DFT results

compound & space group & system & functional & remark & result & expt. \\
\hline
Au$_3$AsTe$_4$ & I$\bar{4}$2m & +1.5% (001) biaxial strain & PBEsol & without LO-TO splitting & maximum zone-center phonon frequency (no LO-TO splitting) 169 1/cm & - \\
MoCu2 & I4/mmm & - & SevenNet-0 (machine-learned potential) & - & lowest optical phonon frequency at Γ (imaginary shown as negative) 114.1 1/cm & - \\
MgHg$_2$STe$_2$ & Cm & - & PBEsol & - & volume per atom 30.6 Å³ per atom & - \\
La$_2$O$_2$Se & P$\bar{3}$m1 & at 1 GPa & PBEsol & - & lowest optical phonon frequency at Γ (imaginary shown as negative) 106.0 1/cm; mean phonon thermal conductivity κ$_{ph}$ at a temperature of 300 K 11.83 W m-1 K-1; lattice thermal conductivity perpendicular to the c axis at room temperature 12.51 W m-1 K-1; κ$_L$ along the c axis at room temperature 10.47 W m-1 K-1; direction-averaged lattice contribution to the thermal conductivity at room temperature with every element isotopically pure 12.09 W m-1 K-1 & - \\
ZnSrO$_2$ & Pnma & at 4 GPa & HSE06 & - & a 5.757 Å; length of lattice vector b 3.302 Å; c 11.19 Å; theoretical density 5.780 g/cm³; average distance from each atom to its closest neighbor 2.094 Å; minimum first-shell distance around Zn 1.936 Å & ZnSrO2 (Pnma): a = 5.84, b = 3.35, c = 11.37 Å (diffraction, on the paper's own axes) \\
Y$_8$Si$_5$C & I$\bar{4}$ & - & r2SCAN & - & density of states N(E) averaged over approximately E$_F$ ± 0.4 eV 0.342 states/eV per atom & - \\
PdNiFe$_2$ & Cmmm & - & BLYP & - & volume per atom 13.3 Å³ per atom & - \\
CrMgO$_4$ & P2$_1$/c & - & PBEsol & without LO-TO splitting & maximum zone-center phonon frequency (no LO-TO splitting) 1046 1/cm & - \\
BiCa$_3$BaTe$_2$Br & Immm & - & HSE06 & - & volume per atom 35.7 Å³ per atom & - \\
Sn$_4$S$_2$Se$_5$Te & P3m1 & - & r2SCAN-L & - & density of states N(E) averaged over approximately E$_F$ ± 0.4 eV 0.160 states/eV per atom & - \\
LaB2C2 & I4/mcm & - & PBEsol & - & ab-plane electron-phonon resistivity at room temperature 11.40 uOhm cm; phonon contribution to the c-axis resistivity at room temperature 19.92 uOhm cm; electron-phonon coupling parameter 0.312; electron mean free path (EMFP) at room temperature 13.98 nm & - \\
Rb3CdH5 & I4/mcm & - & r2SCAN+D4 & - & lowest optical phonon frequency at Γ (imaginary shown as negative) 41.28 1/cm; ⟨ε$_∞$⟩ 2.931; n$_{avg}$ (long-wavelength limit, mean over directions) 1.712; birefringence n$_∥$ − n$_⊥$ relative to the optic axis 0.023 & - \\